Simulation summary

1. Ta5Sn (Cmmm): r2SCAN meta-GGA a 4.614 Å, cell length b 13.73 Å, c lattice constant 3.494 Å, ρ 15.36 g/cm^3, average distance from each atom to its closest neighbor 2.847 Å
2. K2HgSnSe4 (I-42m), +3% biaxial strain in the (001) plane: HSE06 hybrid DFT a 8.437 Å, c lattice constant 7.024 Å, ρ 4.738 g/cm^3, average distance from each atom to its closest neighbor 2.812 Å, minimum distance from Hg to its nearest neighbors 2.730 Å, longest Hg bond length in the first coordination shell 2.730 Å [observed: unstrained K2HgSnSe4 (tetragonal): density 5.256 g/cm³ (calculated from X-ray cell); unstrained K2HgSnSe4 (I-42m): a = 8.068, c = 6.95 Å (diffraction)]
3. Nb4C2SeSTe2 (Cm), +1% biaxial strain in the (100) plane: r2SCAN+D3(BJ) a 19.33 Å, cell length b 3.383 Å, c lattice constant 5.851 Å, ρ 6.938 g/cm^3, average distance from each atom to its closest neighbor 2.424 Å, minimum distance from Se to its nearest neighbors 2.615 Å
4. InNi2 (Fd-3m, no. 227): r2SCAN meta-GGA a 6.879 Å, ρ 9.476 g/cm^3, average distance from each atom to its closest neighbor 2.572 Å
5. Pt2SSe3 (P-3m1): r2SCAN+rVV10 a 7.353 Å, c lattice constant 5.305 Å, ρ 8.813 g/cm^3, average distance from each atom to its closest neighbor 2.460 Å
6. AlTe (R3m): r2SCAN+D3(BJ) a 4.078 Å, c lattice constant 26.04 Å, ρ 4.107 g/cm^3, average distance from each atom to its closest neighbor 2.613 Å, minimum Al–neighbor distance d_min 2.555 Å
7. Ni2ZrGe (P63/mmc, no. 194): r2SCAN meta-GGA a 4.030 Å, c lattice constant 8.100 Å, ρ 8.200 g/cm^3, average distance from each atom to its closest neighbor 2.490 Å
8. Si7C (P-4m2, no. 115), (110) in-plane biaxial strain of -1.6%: r2SCAN meta-GGA a 3.641 Å, c lattice constant 10.26 Å, ρ 2.547 g/cm^3, average distance from each atom to its closest neighbor 2.202 Å, minimum distance from Si to its nearest neighbors 2.061 Å, longest Si bond length in the first coordination shell 2.292 Å